DFT results

[rVV10] tetragonal BiOBr: lattice constant a = 3.988 Å, lattice constant c = 8.237 Å; vs experimental value: a = 3.915, c = 8.076 Å (tetragonal)
[r2SCAN meta-GGA] alpha-Cd3P2 in P42/nmc, No. 137: volume = 23.8 Å³/atom; vs experimental value: Cd3P2 (Pn-3m): volume 22.25 Å³/atom (diffraction)
[r2SCAN+D4] eulytite-type Bi4Ge3O12: isotropic shear modulus = 46.6 GPa, isotropic Young's modulus = 111 GPa, isotropic Poisson's ratio = 0.197, elastic constant C11 = 127 GPa, elastic constant C12 = 28.6 GPa, elastic constant C13 = 28.6 GPa; vs experimental value: C11 115.8 GPa (single crystal, 298 K), C12 27 GPa (single crystal, 298 K)
[r2SCAN meta-GGA] La3CuGeSe7 in P63, No. 173: volume = 26.0 Å³/atom; vs experimental value: volume 25.46 Å³/atom (diffraction)
[DFT-LDA] ErAu in Pm-3m: lattice constant a = 3.470 Å; vs experimental value: a = 3.535 Å (diffraction)
[r2SCAN+rVV10] CuSe3Br in Pmna, No. 53: volume = 24.9 Å³/atom; vs experimental value: volume 24.80 Å³/atom (diffraction)
[LC-ωPBE] CsB3O5 in P212121, No. 19, r²SCAN-relaxed geometry: calculated least direct gap = 12.85 eV; vs experimental value: optical gap 7.42 eV (absorption edge)
[DFT-LDA] gadolinium scandium sulfide GdScS3 in Pnma, No. 62: calculated band gap = 1.06 eV; vs experimental value: band gap 2.1 eV (optical band gap)